Computed values

zinc blende AlAs / DFT-r2SCAN (remark: without LO-TO splitting) / highest zone-center phonon frequency 358 cm⁻¹ [observed: highest zone-centre phonon 363 cm⁻¹ (zinc blende, Raman)]
TiNbV4 (space group F-43m) / WC / volume 15 Å³ per atom
Ga₂PBi (space group I4̄2d, No. 122) / DFT-PBEsol (remark: without LO-TO splitting) / highest zone-center phonon frequency 343 cm⁻¹
Cu4TiTe4 (space group I-42m) / DFT-HSE06 / volume 24 Å³ per atom
SnSiC (space group Imm2, No. 44) / DFT-PBEsol / volume 17 Å³ per atom
HfNbV₂C₄ (space group Pmm2, No. 25) / rev-vdW-DF2 / density of states within about 0.2 eV of the Fermi level 0.444 states/eV per atom
zinc blende Si₀.₅Ge₀.₅, under uniaxial strain of +0.5% in the [110] direction / DFT-PBEsol / energy relative to the unstrained cell 0.229 meV/atom / uniaxial stress, positive in tension 0.700 GPa
ordered GaTe₀.₂₅Se₀.₇₅ (space group Pm, No. 6) / HISS+SOC / computed band gap 1.3 eV
NbS₂F₂ (space group P1̄, No. 2), under 2 GPa pressure / PBEsol+DMFT / largest lasting moment of a d shell in the paramagnet 0.000 μB / largest instantaneous moment of a d shell 1.462 μB
B₄PN₃ (space group Imm2, No. 44) / RPA@r2SCAN / formation energy -0.7 eV per atom
Mo₃Ge₂Sn (space group P3m1, No. 156) / DFT-PBEsol / volume 20 Å³ per atom
3R-WS2 (space group R3m), +1.2% uniaxial strain along [11-20] / DFT (LDA) / energy relative to the unstrained cell 1.836 meV/atom / uniaxial stress, positive in tension 2.857 GPa
CoPt₈ (space group I4/mmm, No. 139), (001) plane strained biaxially by +1.5% / HSE03 / volume 15 Å³ per atom
NaLa2InTe4 (space group P2/m) / DFT-HSE06 / formation energy -1.4 eV per atom
V₇Ir (space group I4/mmm, No. 139) / PET-OMat-S (machine-learned potential) / lowest optical phonon at the zone centre (negative if imaginary) 148.0 cm⁻¹
Ta₄Cr (space group I4/m, No. 87) / PET-OMat-S (machine-learned potential) / formation energy 0.0 eV per atom